DFT results

InAl$_2$N$_3$ (Cmc2$_1$) | G0W0 from r2SCAN | onset of fast impact ionization (II) by conduction electrons in one-shot GW: 10.1 eV | G0W0 onset of fast hole-initiated impact ionisation: 11.7 eV | one-shot GW lifetime of electrons 15 eV above the bottom of the conduction band: 1.41 fs | calculated E$_g$ (G0W0, as used in the ionization rates): 3.91 eV
SrHfO3 (Pnma) | G0W0 from r2SCAN | onset of fast impact ionization (II) by conduction electrons in one-shot GW: 10.3 eV | calculated E$_g$ (G0W0, as used in the ionization rates): 6.54 eV | G0W0 onset of fast hole-initiated impact ionisation: 14.3 eV | one-shot GW lifetime of electrons 15 eV above the bottom of the conduction band: 1.20 fs [experimental value: SrHfO3 (Pnma): band gap 6.1 eV (film, spectroscopic ellipsometry)]
ordered In$_{0.5}$Al$_{0.5}$P (P$\bar{4}$m2) | G0W0 from r2SCAN | onset of fast impact ionization (II) by conduction electrons in one-shot GW: 5.81 eV | calculated E$_g$ (G0W0, as used in the ionization rates): 2.46 eV | G0W0 onset of fast hole-initiated impact ionisation: 5.2 eV | one-shot GW lifetime of electrons 15 eV above the bottom of the conduction band: 0.47 fs [experimental value: In0.5Al0.5P (alloy, F-43m): smallest direct gap 2.61 eV (film, 6e+17 carriers per cm³, p-type cladding layer in laser structure, photoreflectance)]
Sr$_2$OI$_2$ (Ibam) | G0W0 from r2SCAN | onset of fast impact ionization (II) by conduction electrons in one-shot GW: 8.97 eV | calculated E$_g$ (G0W0, as used in the ionization rates): 5.26 eV | G0W0 onset of fast hole-initiated impact ionisation: 11.6 eV | one-shot GW lifetime of electrons 15 eV above the bottom of the conduction band: 0.75 fs
ordered PbZr$_{0.25}$Ti$_{0.75}$O$_3$ (I4mm) | G0W0 from r2SCAN | onset of fast impact ionization (II) by conduction electrons in one-shot GW: 8.21 eV | calculated E$_g$ (G0W0, as used in the ionization rates): 3.83 eV | G0W0 onset of fast hole-initiated impact ionisation: 6.7 eV | one-shot GW lifetime of electrons 15 eV above the bottom of the conduction band: 0.77 fs
RuSb$_{12}$O$_{20}$ (I23) | G0W0 from r2SCAN | onset of fast impact ionization (II) by conduction electrons in one-shot GW: 4.76 eV | calculated E$_g$ (G0W0, as used in the ionization rates): 1.89 eV | G0W0 onset of fast hole-initiated impact ionisation: 5.4 eV | one-shot GW lifetime of electrons 15 eV above the bottom of the conduction band: 0.68 fs
Sn2Sb2Se5 (P-3m1) | G0W0 from r2SCAN | onset of fast impact ionization (II) by conduction electrons in one-shot GW: 3.13 eV | calculated E$_g$ (G0W0, as used in the ionization rates): 0.42 eV | G0W0 onset of fast hole-initiated impact ionisation: 3.1 eV | one-shot GW lifetime of electrons 15 eV above the bottom of the conduction band: 0.44 fs
WSb14O24 (P1) | G0W0 from r2SCAN | onset of fast impact ionization (II) by conduction electrons in one-shot GW: 7.4 eV | calculated E$_g$ (G0W0, as used in the ionization rates): 5.09 eV | G0W0 onset of fast hole-initiated impact ionisation: 8.2 eV | one-shot GW lifetime of electrons 15 eV above the bottom of the conduction band: 0.92 fs
Li$_2$ZnSiTe$_4$ (I$\bar{4}$2m) | G0W0 from r2SCAN | onset of fast impact ionization (II) by conduction electrons in one-shot GW: 6.54 eV | calculated E$_g$ (G0W0, as used in the ionization rates): 2.34 eV | G0W0 onset of fast hole-initiated impact ionisation: 4.7 eV | one-shot GW lifetime of electrons 15 eV above the bottom of the conduction band: 0.60 fs
Mg3Hg2Se5 (I-4m2) | G0W0 from r2SCAN | onset of fast impact ionization (II) by conduction electrons in one-shot GW: 7.11 eV | calculated E$_g$ (G0W0, as used in the ionization rates): 1.71 eV | G0W0 onset of fast hole-initiated impact ionisation: 4.0 eV | one-shot GW lifetime of electrons 15 eV above the bottom of the conduction band: 0.65 fs
ordered ZnSe$_{0.25}$S$_{0.75}$ (R3m) | G0W0 from r2SCAN | onset of fast impact ionization (II) by conduction electrons in one-shot GW: 8.48 eV | calculated E$_g$ (G0W0, as used in the ionization rates): 3.02 eV | G0W0 onset of fast hole-initiated impact ionisation: 12.7 eV | one-shot GW lifetime of electrons 15 eV above the bottom of the conduction band: 0.71 fs
Ca$_3$Nb$_4$O$_{12}$F$_2$ (R$\bar{3}$m) | G0W0 from r2SCAN | onset of fast impact ionization (II) by conduction electrons in one-shot GW: 7.83 eV | calculated E$_g$ (G0W0, as used in the ionization rates): 4.52 eV | G0W0 onset of fast hole-initiated impact ionisation: 16.5 eV | one-shot GW lifetime of electrons 15 eV above the bottom of the conduction band: 1.21 fs